Simulation summary

LDA (VWN) predicts that Hf₄BP₃ (No. 221) (pressure: 3 GPa) has an electronic DOS in a window of about ±0.2 eV centered on the Fermi energy of 0.363 states/eV per atom. DFT (LDA) gives wurtzite MnTe (+2% (10-10) biaxial strain, out-of-plane dimension fixed) (remark: not the ground state) an electronic DOS in a window of about ±0.2 eV centered on the Fermi energy of 0.685 states/eV per atom, an average vF of 1.200 10⁵ m/s, a spin polarization near EF of -76.25 % and a maximum site-projected spin moment of 4.221 μ_B. Measurements on unstrained MnTe (P63/mmc) find an ordered moment of 4.35 μB (single crystal, for Mn, single-crystal neutron diffraction at 90 K). r2SCAN+SOC predicts that TiMoMgC (No. 186) (lattice parameters set to TiMoInC values) has an electronic DOS in a window of about ±0.2 eV centered on the Fermi energy of 0.678 states/eV per atom. r2SCAN+rVV10 predicts that PtMoSe₄ (No. 12) has an electronic DOS in a window of about ±0.2 eV centered on the Fermi energy of 0.511 states/eV per atom. DFT-PBEsol predicts that Fe₂Pd₂Ni₃ (No. 12) has an electronic DOS in a window of about ±0.2 eV centered on the Fermi energy of 0.969 states/eV per atom, a spin polarization near EF of -70.42 % and a maximum site-projected spin moment of 2.816 μ_B. LDA (VWN) predicts that TiNb2Sn (P42/mmc) has an electronic DOS in a window of about ±0.2 eV centered on the Fermi energy of 1.597 states/eV per atom. rMGGAC gives Cd3GeO (Pm-3m) an electronic DOS in a window of about ±0.2 eV centered on the Fermi energy of 0.274 states/eV per atom. DFT-r2SCAN predicts that Pd₃Ni₇ (No. 12) has an electronic DOS in a window of about ±0.2 eV centered on the Fermi energy of 1.188 states/eV per atom, a spin polarization near EF of -77.58 % and a maximum site-projected spin moment of 0.916 μ_B. DFT (LDA) predicts that TaRe₂S₂Se₄ (No. 156) has an electronic DOS in a window of about ±0.2 eV centered on the Fermi energy of 0.883 states/eV per atom. DFT (LDA) gives Pd₂BiTe (No. 187) (under uniaxial strain of +2.4% in the [1-100] direction) an electronic DOS in a window of about ±0.2 eV centered on the Fermi energy of 0.530 states/eV per atom and an average vF of 5.696 10⁵ m/s. DFT-PBEsol predicts that Ta₃W₃Ti₂ (No. 71) (pressure: 12 GPa) has an electronic DOS in a window of about ±0.2 eV centered on the Fermi energy of 1.030 states/eV per atom. DFT-r2SCAN gives ScLi₄Sn (No. 216) an electronic DOS in a window of about ±0.2 eV centered on the Fermi energy of 0.819 states/eV per atom. DFT-PBEsol predicts that RuPtCoAl₃ (No. 99) ((001) in-plane biaxial strain of +3%) has an electronic DOS in a window of about ±0.2 eV centered on the Fermi energy of 0.342 states/eV per atom, a spin polarization near EF of 1.09 %, a maximum site-projected spin moment of 0.381 μ_B, a strain energy of 24.18 meV per atom and a mean in-plane stress σ∥ (positive = tensile) of 9.892 GPa. DFT-PBEsol predicts that TiCoPtAl (F-43m) has an electronic DOS in a window of about ±0.2 eV centered on the Fermi energy of 0.796 states/eV per atom, an average vF of 2.190 10⁵ m/s, a spin polarization near EF of -12.09 %, a c11 of 187.1 GPa, a c12 of 196.6 GPa and a c44 of 106.9 GPa. optB86b-vdW gives TaSiGe (No. 151) an electronic DOS in a window of about ±0.2 eV centered on the Fermi energy of 0.351 states/eV per atom. DFT-HSE06 gives SiTe₃ (No. 123) (remark: doubtful) an electronic DOS in a window of about ±0.2 eV centered on the Fermi energy of 0.337 states/eV per atom and an average vF of 13.23 10⁵ m/s. mBEEF gives Ta₃Nb (No. 63) (+3.38% shear, axes [001] and [100]) an electronic DOS in a window of about ±0.2 eV centered on the Fermi energy of 1.353 states/eV per atom. MGGAC predicts that Ti₆O (No. 162) (uniaxial ε_[0001] = +2%, ε⊥ = 0) has an electronic DOS in a window of about ±0.2 eV centered on the Fermi energy of 0.659 states/eV per atom. DFT-r2SCAN gives Sc₂SbS (No. 59) an electronic DOS in a window of about ±0.2 eV centered on the Fermi energy of 0.461 states/eV per atom, a Hill-averaged shear modulus GH of 52.11 GPa, an E_VRH of 128.4 GPa, a Poisson's ratio νH in the Hill approximation of 0.232, a longitudinal wave speed cL in a polycrystal of 5.690 km/s and a polycrystalline transverse sound velocity of 3.360 km/s. MS-B86bl gives RuCuAl₄ (No. 12) (under uniaxial strain of -1.5% in the [100] direction) an electronic DOS in a window of about ±0.2 eV centered on the Fermi energy of 0.206 states/eV per atom. DFT-HSE06 gives Hf2PdSi2 (C2/m) an electronic DOS in a window of about ±0.2 eV centered on the Fermi energy of 0.285 states/eV per atom. LAK predicts that alpha′-Ag₃In (No. 221) (under uniaxial strain of +3.6% in the [111] direction) has an electronic DOS in a window of about ±0.2 eV centered on the Fermi energy of 0.287 states/eV per atom and an average vF of 12.83 10⁵ m/s. MS2 gives MoIrCuAl₅ (No. 156) an electronic DOS in a window of about ±0.2 eV centered on the Fermi energy of 0.561 states/eV per atom. r2SCAN+rVV10 gives Ti₅Al₂C₃ MAX phase ((11-20) in-plane biaxial strain of +2%) an electronic DOS in a window of about ±0.2 eV centered on the Fermi energy of 0.324 states/eV per atom. DFT-r2SCAN predicts that Pt₂Cu₃Au₃ (No. 6) (Pm ordered phase, 43% dissimilar pairs) has an electronic DOS in a window of about ±0.2 eV centered on the Fermi energy of 0.383 states/eV per atom and a relative energy vs. the P2/m ordering with 67% heteroatomic pairs of 64.45 meV per atom. SOGGA11 gives Ag7Zn3 (C2/m) (-1% biaxial strain in the (001) plane) an electronic DOS in a window of about ±0.2 eV centered on the Fermi energy of 0.249 states/eV per atom. DFT-PBEsol gives URuSb₂ (No. 129) an electronic DOS in a window of about ±0.2 eV centered on the Fermi energy of 1.564 states/eV per atom, a spin polarization near EF of 60.51 % and a maximum site-projected spin moment of 1.219 μ_B. DFT-HSE06 gives ScPb (Pnma) an electronic DOS in a window of about ±0.2 eV centered on the Fermi energy of 0.502 states/eV per atom, a Hill-averaged shear modulus GH of 26.11 GPa, an E_VRH of 69.34 GPa, a Poisson's ratio νH in the Hill approximation of 0.328, a longitudinal wave speed cL in a polycrystal of 3.497 km/s and a polycrystalline transverse sound velocity of 1.771 km/s. DFT-PBEsol predicts that PdAl₂ (No. 225) ((110) in-plane biaxial strain of -1%) has an electronic DOS in a window of about ±0.2 eV centered on the Fermi energy of 0.383 states/eV per atom, an average vF of 10.57 10⁵ m/s, a strain energy of 1.417 meV per atom and a mean in-plane stress σ∥ (positive = tensile) of -1.628 GPa. DFT-r2SCAN predicts that Sr₂Mn₄Si₃Ge (No. 38) (pressure: 6 GPa) (remark: doubtful: the cells may be in different spin or electronic states, so their differences needn't come from the stated change) has an electronic DOS in a window of about ±0.2 eV centered on the Fermi energy of 0.470 states/eV per atom, a spin polarization near EF of -32.66 % and a maximum site-projected spin moment of 2.551 μ_B. AM05 predicts that ScZrBi (I4/mmm) has an electronic DOS in a window of about ±0.2 eV centered on the Fermi energy of 1.079 states/eV per atom. DFT-r2SCAN predicts that TiSnS₂Se₂ (No. 12) ((100) in-plane biaxial strain of +0.8%) has an electronic DOS in a window of about ±0.2 eV centered on the Fermi energy of 0.192 states/eV per atom.